First-principles data

chalcopyrite silver indium diselenide (space group I-42d) by PBE0 -> calculated band gap 1.56 eV; vs experiment: band gap 1.2 eV (chalcopyrite, 298 K)
O29 W10 (space group P2/m) by rVV10 -> spin magnetic moment μ$_{S}$ on the tungsten atom 0.00 μ_B
ZrO2 (space group P42/nmc) by r2SCAN meta-GGA -> ε(0) 56.7; vs experiment: static permittivity 26 (tetragonal, ceramic, 298 K, at 100 kHz)
α-SnO (space group P4/nmm) by B3LYP (remark: it relaxed far from the starting structure) -> mean atomic volume 24.9 Å³ per atom; vs experiment: volume 17.46 Å³/atom (diffraction)
tetragonal tungsten silicide by BEEF-vdW, with its ensemble's spread -> formation energy per atom -0.32 eV per atom; vs experiment: formation enthalpy -22.4 kcal/mol, or -0.324 eV/atom (298 K)
As1 Br1 Hg3 S4 (space group P6$_{3}$mc) by HSE06 hybrid DFT -> mean atomic volume 27.4 Å³ per atom
perovskite potassium cobalt trifluoride by HSE06 hybrid DFT -> mean atomic volume 13.6 Å³ per atom; vs experiment: volume 13.49 Å³/atom (diffraction)
Magnéli phase V$_{5}$O$_{9}$ by r2SCAN0 -> mean atomic volume 10.0 Å³ per atom; vs experiment: volume 10.00 Å³/atom (diffraction)